Simulation summary

Formula	Space group	Case	Functional	Remark	Result	measured
trigonal GaAl5N6	P3m1, no. 156	carbon atom occupying a nitrogen lattice site (C_N) (site 5 of 6), on 1 of 24 sublattice sites	PBEsol	-	energy of substitution 4.0 eV	-
trigonal LiTa2S4	P-3m1, no. 164	nanosheet, 1L nanosheet	LDA	-	average DOS within approximately ±0.2 eV of the Fermi level 0.366 states/eV per atom	-
monoclinic ZrSnS2Se2	P2/m, no. 10	-	optB86b-vdW	doubtful	average DOS within approximately ±0.2 eV of the Fermi level 0.162 states/eV per atom	-
tetragonal HfZrSi2O8	I-4m2, no. 119	-	PBE	-	a-axis length 6.648 Å; cell length c 6.019 Å	-
monoclinic MgZn2O3	Cm, no. 8	bromine atom occupying an oxygen lattice site (Br_O) (site 3 of 6), on 1 of 18 sublattice sites	PBE	-	a-axis length 12.15 Å; unit-cell parameter b 3.347 Å; cell length c 7.869 Å; doped-site bond distance d_avg, averaged over the 4 nearest neighbours 2.545 Å; volumetric strain based on volume per atom 4.884 %	-
hexagonal CO2 (carbon dioxide)	P6222, no. 180	-	PBEsol	-	cell volume per atom 8 Å³/atom	CO2 (Pa-3): volume 14.82 Å³/atom (150 K, diffraction)
3R-tungsten disulfide	R3m, no. 160	nanosheet, thickness of 3 layers	r2SCAN+D3(BJ)-ATM	doubtful	ionization potential (IP) 5.4 eV	WS2 (R3m): ionisation energy 5.74 eV (film, 1 layer)
In2PSb	R3m	-	PBEsol	-	lowest Γ-point phonon frequency excluding acoustic modes (imaginary reported as negative) 39.90 cm-1	-